DFT results

Task: estimate the HSE06 hybrid DFT result for rhombohedral C6H18Cr2N12 (R-3) (+1.6% uniaxial strain along [1-100]).
Answer: maximum local spin moment 2.732 μB

Q: What does r2SCAN+D3(BJ) give for orthorhombic LuInS3 (Cmc2_1)?
A: The strong-absorption onset (α = 10 μm⁻¹) is 3.431 eV, the reflectance at 589 nm is 20.03 %, the optical constant n at 589 nm is 2.620, the extinction coefficient k at 589 nm is 0.000, the optical constant n at 193 nm is 2.261 and the extinction coefficient k at 193 nm is 1.393.

Q: What does rev-vdW-DF2 give for γ-InSe (R3m) (-1% uniaxial strain along [1-100]) (remark: doubtful: the gap is so narrow that the bands may be inverted)?
A: The electron band mass is 0.05 m0.
In the lab, unstrained InSe (R3m) shows an electron mass of 0.141 m_e (in the basal plane).

Task: estimate the HSE06 hybrid DFT result for trigonal BaIrGeO6 (P312) (+1% biaxial strain in the (0001) plane).
Answer: maximum local spin moment 1.581 μB